{"compound": "SrCrTeO6", "space_group": "P312", "method": "r²SCAN", "formation energy from the elements [eV atom⁻¹]": -2.06}
{"compound": "zinc-blende BP", "method": "r2SCAN+rVV10", "formation energy from the elements [eV atom⁻¹]": -0.49, "experiment": "formation enthalpy -115 kJ/mol (give or take 0.024, from β-rhombohedral boron and white phosphorus, at 298 K, by fluorine combustion calorimetry)"}
{"compound": "HfTi2N2", "space_group": "R-3m", "method": "r²SCAN", "formation energy from the elements [eV atom⁻¹]": -1.61}
{"compound": "Hf2AlN MAX phase", "method": "revTPSS", "formation energy from the elements [eV atom⁻¹]": -1.14}
{"compound": "monoclinic InAl2P3 (indium aluminum phosphide)", "space_group": "No. 9", "method": "r²SCAN", "formation energy from the elements [eV atom⁻¹]": -0.62}
{"compound": "rhombohedral CsSn4S8 (cesium tin sulfide)", "space_group": "No. 166", "method": "r²SCAN", "formation energy from the elements [eV atom⁻¹]": -0.65}
{"compound": "tetragonal O1 Sc1 Si1", "space_group": "No. 129", "method": "r²SCAN", "formation energy from the elements [eV atom⁻¹]": -2.20}
{"compound": "orthorhombic NiAl2O4 (nickel aluminum oxide)", "space_group": "No. 62", "method": "r2SCAN+U", "formation energy from the elements [eV atom⁻¹]": -2.74, "experiment": "NiAl2O4 (Fd-3m): formation enthalpy -459.25 kcal/mol (298 K)"}